| formula | space group | case | lab value | theory | remark | result |
|---|---|---|---|---|---|---|
| Cd2Zn6SeS5Te2 | Cmm2 | +2% biaxial strain in the (001) plane | - | PBE+D3 | - | calculated bandgap energy 1.09 eV |
| orthorhombic TiVO₄ | Cmmm, no. 65 | -0.5% uniaxial strain along [001] | - | DFT-PBE | - | magnetization M 0.17 μ_B/atom |
| tetragonal Sr₂NbTiO₆ | I4/m, no. 87 | - | - | DFT-r2SCAN | - | D(E) averaged from about 0.2 eV below to about 0.2 eV above E_F 0.220 states/eV per atom |
| trigonal Ag₂CoGeO₄ | P3̄m1, no. 164 | - | - | PBE+D2 | doubtful: it includes the strain energy of another functional's geometry | ΔH_f -0.81 eV per atom |
| Zn2HgS3 | P3m1 | - | - | DFT-PBEsol | - | electron band mass 0.11 m0 |
| trigonal Zn₃In₂S₆ | P3m1, no. 156 | +1.2% biaxial strain in the (0001) plane | unstrained Zn3In2S6 (P3m1): band gap = 2.8 eV (optical absorption) | HSE06@PBE | - | calculated bandgap energy 1.20 eV |
| Sr2CuWO6 | Fm-3m | - | - | DFT-PBEsol | - | ΔH_f -2.29 eV per atom |
| orthorhombic Ga₄N₃As | Pmm2, no. 25 | - | - | DFT-PBEsol | doubtful: it includes the strain energy of another functional's geometry | ΔH_f -0.27 eV per atom |
| ZrTiN2 | R-3m | - | - | LAK | - | calculated bandgap energy 0.00 eV |
| monoclinic MnSbS₂Br | C2/m, no. 12 | spins alternating (001) planes | - | DFT-PBEsol | - | max. atomic spin moment m_s 4.227 Bohr magnetons; ΔE vs. FM start -60.86 meV per Mn atom |
| trigonal Rb₄GaNbF₁₂ | P3̄m1, no. 164 | - | - | PET-MAD-S 1.6 (machine-learned potential) | without LO-TO splitting | highest Γ-point phonon frequency 667 cm^-1 |
| cubic MgYAuCd | F4̄3m, no. 216 | - | - | PET-OMat-S (machine-learned potential) | - | ΔH_f -0.55 eV per atom |
| Pt3Fe | P4/mmm | +3.6% biaxial strain in the (001) plane | unstrained Pt3Fe (phase not stated): ordered moment = 3.3 μB (for Fe) | revPBE | - | D(E) averaged from about 0.4 eV below to about 0.4 eV above E_F 0.942 states/eV per atom; max. atomic spin moment m_s 3.299 Bohr magnetons |
| trigonal elemental sulfur | P3₂21, no. 154 | +0.75% biaxial strain in the (0001) plane | - | r²SCAN+D3(BJ) | - | lowest Γ-point phonon frequency excluding acoustic modes (imaginary reported as negative) 21.71 cm^-1 |
| trigonal AlB₂N₃ | P3m1, no. 156 | at 4 GPa | - | rev-vdW-DF2 | - | volume 7.9 Å³ per atom |
| cubic germanium(IV) oxide | Pa3̄, no. 205 | - | - | MS2 | doubtful: it includes the strain energy of another functional's geometry | relative energy (rutile phase = 0) 213.4 meV/atom |
| trigonal ordered ZnSe₀.₅Te₀.₅ | P3m1, no. 156 | - | - | PBE+D3 | - | ΔH_f -0.40 eV per atom |
| titanium(III) nitride | - | -4.5% biaxial strain in the (001) plane, other dimensions held | - | PET-OMAD-S (machine-learned potential) | without LO-TO splitting | highest Γ-point phonon frequency 677 cm^-1 |
| δ-AuSn | P63/mmc | - | - | DFT-PBEsol | - | D(E) averaged from about 0.2 eV below to about 0.2 eV above E_F 0.317 states/eV per atom; average v_F 11.41 10⁵ m/s; intraband plasma frequency ω_p (isotropic average) 7.373 eV; Drude ħω_p (ab-plane component) 7.592 eV; intraband plasma energy for polarisation parallel to the c axis 6.913 eV; directionally averaged resistivity–mean free path product 10.90 10⁻¹⁶ Ω m² |
| rhombohedral ordered InP₀.₈Sb₀.₂ | R3m, no. 160 | -1% biaxial strain in the (11-20) plane | - | DFT-PBEsol | - | unit-cell parameter c 51.69 Å; ρ 5.076 g cm⁻³; average nearest-neighbor distance 2.554 Å; distance from antimony to the closest atom in its first coordination shell 2.715 Å; maximum distance from Sb to its first-shell neighbors 2.795 Å; lattice strain perpendicular to the (112̄0) planes 0.860 % |
| V2NbCN2 | Pm | - | - | rVV10 | - | volume 10.6 Å³ per atom |
| orthorhombic NiGe | Pnma | - | - | DFT-PBEsol | - | ΔH_f -0.38 eV per atom |
| trigonal ordered Ga₀.₅Al₀.₅P | P3m1, no. 156 | +0.75% uniaxial strain along [11-20] | - | DFT-PBE | - | lowest Γ-point phonon frequency excluding acoustic modes (imaginary reported as negative) 69.06 cm^-1; average ε_∞ 9.274; long-wavelength index of refraction (isotropic average) 3.045 |
| tetragonal Ti₅CoSb₂ | I4/mcm, no. 140 | +1.5% biaxial strain in the (100) plane | - | DFT-PBE | - | unit-cell parameter c 5.143 Å; ρ 6.341 g cm⁻³; average nearest-neighbor distance 2.620 Å; distance from cobalt to the closest atom in its first coordination shell 2.571 Å; maximum distance from Co to its first-shell neighbors 2.576 Å; lattice strain perpendicular to the (100) planes -1.069 % |